DFT results

Y2HfP3 [P-3m1, #164], Ti_Y defect, on 1 of 8 sublattice sites
functional: DFT (PBEsol)
substitution energy: 1.71 eV

Zr3Ti3GaSb2 [P-62m]
functional: TM
electronic density of states near the Fermi level (within about 0.4 eV): 0.582 states/eV per atom

InGa3Al3N7 [R3m, #160], neutral V_N defect (site 2 of 7), pure-element reservoirs, 42-atom supercell
functional: SevenNet-l3i5+D3(BJ) (machine-learned potential)
ΔEf: 3.24 eV

Zr3MoHf2Ta2C4N4 [C2/m]
functional: DFT (PBEsol)
ΔEf: -1.20 eV atom⁻¹

Ru3GeSi2 [P4/mmm, #123], neutral V_Ru defect (14-fold site), 24-atom host supercell
functional: r2SCAN meta-GGA
electronic density of states near the Fermi level (within about 0.4 eV): 0.259 states/eV per atom

La4Ni3Sb8 [Fmm2, #42], Pb_Sb defect (site 3 of 3), on 1 of 16 sublattice sites
functional: DFT (PBEsol)
electronic density of states near the Fermi level (within about 0.4 eV): 0.587 states/eV per atom

AlB2-type TiB2, Lu_Ti defect, on 1 of 8 sublattice sites
functional: DFT (PBEsol)
electronic density of states near the Fermi level (within about 0.4 eV): 0.136 states/eV per atom

CdPbTa2O7 [Imma, #74]
functional: DFT (PBEsol)
remark: doubtful
hole effective mass (harmonic mean over directions): 1.561 m₀

NiV2Se4 [C2/m, #12]
functional: r2SCAN meta-GGA
atomic volume: 17.2 A^3/atom
expt.: volume 17.41 Å³/atom (diffraction)

Sc5Sb4Te [I4/m], (001) surface, 8.7 Å film
functional: HSE06 hybrid DFT
computed energy gap: 0.00 eV

Sc4Os7Ge6 [Im-3m, #229]
functional: r2SCAN meta-GGA
lattice constant a: 8.137 angstrom

AuCuSeS3 [P21/m, #11], (001) surface plane, film thickness 15.3 Å
functional: HSE06 hybrid DFT
computed energy gap: 1.27 eV

ordered InP0.5As0.25Sb0.25 [Amm2, #38]
functional: SevenNet-l3i5 (machine-learned potential)
shear modulus (VRH average): 23.66 GPa
Young's modulus (Voigt–Reuss–Hill average): 60.65 GPa
Poisson's ratio (Hill): 0.282
Vickers hardness (empirical model): 3.573 GPa

Mn2FePt2Ni7 [Cmmm], neutral Ni vacancy (next to 4 Mn, 4 Ni and 4 Pt), 24-atom cell
functional: r2SCAN meta-GGA
avg. 1NN radial relaxation around the defect (+ outward, − inward): -0.012 angstrom
maximum host-atom displacement: 0.078 angstrom

MgY2CoC [P4/mmm, #123]
functional: rev-vdW-DF2
electronic density of states near the Fermi level (within about 0.4 eV): 0.611 states/eV per atom

ordered MoReS3.5Se0.5 [Pm, #6], neutral Se_i defect, pure-element reservoirs, 24-atom supercell
functional: BEEF-vdW
remark: doubtful: it includes the strain energy of another functional's geometry
ΔEf: 3.49 eV

Zr4PtCu [P4/mmm, #123]
functional: MACE-MPA-0 (machine-learned potential)
shear modulus (VRH average): 58.89 GPa
Young's modulus (Voigt–Reuss–Hill average): 156.0 GPa
second-order elastic constant C11: 232.8 GPa
second-order elastic constant C12: 111.3 GPa
second-order elastic constant C13: 123.3 GPa
second-order elastic constant C33: 169.1 GPa

Nb5Si3 [P63/mcm, #193], Rh_Si defect, on 1 of 12 sublattice sites
functional: r2SCAN meta-GGA
substitution energy: 1.09 eV

PtNi2B [Cmcm]
functional: HSE06 hybrid DFT
remark: doubtful: it includes the strain energy of another functional's geometry
ΔEf: -0.24 eV atom⁻¹

ordered Cd0.5Zn0.5S0.75Se0.25 [Fmm2, #42], neutral S_i defect, pure-element reservoirs, 32-atom supercell
functional: r2SCAN+D3(BJ)-ATM
ΔEf: 1.38 eV

MnCo3 [R-3m, #166], (0001) surface plane, film thickness 15.8 Å
functional: DFT (PBEsol)
remark: doubtful
computed energy gap: 0.00 eV

AlSb [Cm, #8], (010) surface plane, film thickness 4.8 Å
functional: HSE06 hybrid DFT
computed energy gap: 0.00 eV
expt.: bulk AlSb (zincblende, F-43m): band gap 1.58 eV (300 K)

Fe2Pt2Pd5 [C2/m, #12]
functional: MACE-MPA-0 (machine-learned potential)
atomic volume: 14.9 A^3/atom

SrCaNI [R-3m, #166], (11-20) surface plane, film thickness 9.6 Å
functional: r2SCAN meta-GGA
surface energy σ: 0.59 J/m²

RuSn [Pm-3m, #221], (110) surface plane, film thickness 18.1 Å
functional: r2SCAN+SOC
computed energy gap: 0.00 eV

ordered Hg0.25Zn0.25Cd0.5S [Amm2, #38]
functional: WC
polycrystalline transverse sound velocity: 1.754 km s⁻¹
θD from elastic constants: 206.9 K

CsRb2LaF6 [C2/m, #12]
functional: DFT (PBEsol)
computed smallest direct gap: 5.709 eV

Na2CdSnO4 [P2/m, #10], neutral Na_i defect, 32-atom host supercell
functional: HSE06 hybrid DFT
computed widest DOS gap near the Fermi level EF: 2.542 eV
computed electronic gap between occupied and empty levels: 0.000 eV

RbPbAs [P63mc, #186], neutral V_Pb defect, 24-atom host supercell
functional: DFT (PBEsol)
remark: doubtful: the moment doesn't fit the electron count, so bands are partly filled on this k-mesh
net spin magnetic moment per cell: 0.878 Bohr magnetons
highest spin magnetic moment among all atomic sites: 0.188 Bohr magnetons

ordered In0.5Al0.5S [Pnma, #62]
functional: HSE12
computed energy gap: 1.52 eV

Ta2RuCo2Ni3 [Amm2, #38]
functional: HSE06 hybrid DFT
net spin moment: 0.28 μB per atom

K2MgC2O6 [R-3m], Ga substituting for Mg, 1 in 4
functional: SOGGA
remark: doubtful
computed widest DOS gap near the Fermi level EF: 1.923 eV